Simulation summary

Within AM05, rhombohedral barium titanium oxide [R3m, No. 160] (at 5 GPa) is found to have a calculated minimum direct band gap of 2.297 eV. Experiment gives BaTiO3 (tetragonal, P4mm) at ambient pressure a smallest direct gap of 3.05 eV (single crystal, 298 K, from k^2 extrapolation, optical absorption edge).

Al2NP [Pmn21, No. 31] was studied in MS-B86bl (remark: doubtful), where its hole eff. mass (directional harmonic avg.) equals 0.406 m_0.

Within HSE06, Lu3LaO6 [Pmn21, No. 31] is found to have a calculated bandgap energy of 3.91 eV.

Within PBEsol, ZnLiNaO2 [P3m1, No. 156] is found to have an enthalpy of formation of -1.58 eV/atom.

Al3InP3Sb [Pmm2] was studied in GFN1-xTB (tight binding), where its vL (polycrystal) equals 5.396 km/s, its transverse sound velocity vt of the polycrystalline aggregate equals 2.723 km/s and its Debye temperature from elastic wave velocities equals 319.2 K.

Within HSE06, LaLiSTe [P3m1, No. 156] is found to have an enthalpy of formation of -1.84 eV/atom.

Within r2SCAN, Al3AgTi4 [Pmmm, No. 47] is found to have a ρ(300 K) of 29.1 uOhm cm.

VZr2N [Immm, No. 71] was studied in PBEsol, where its ρ(300 K) equals 46.6 uOhm cm.

Within AM05, InCuIrHf [F-43m, No. 216] is found to have an enthalpy of formation of -0.43 eV/atom.

Within SevenNet-0 (machine-learned potential), HgAuCsTe2 [Cmme, No. 67] is found to have a mean atomic volume of 40.5 Å^3/atom.

GaCuC4PN3 [R3m, No. 160] was studied in r2SCAN, where its D_calc equals 1.956 g/cm³, its mean nearest-neighbour (NN) spacing equals 1.385 Å, its lattice constant a equals 8.168 Å, its c equals 11.21 Å, its mean nearest-neighbor distance dNN(N) equals 1.153 Å and its mean nearest-neighbor distance dNN(P) equals 1.543 Å.

Ag3P11 [Cm, No. 8] was studied in AM05, where its mean atomic volume equals 20.3 Å^3/atom. When it is measured, the volume is 20.31 Å³/atom (diffraction).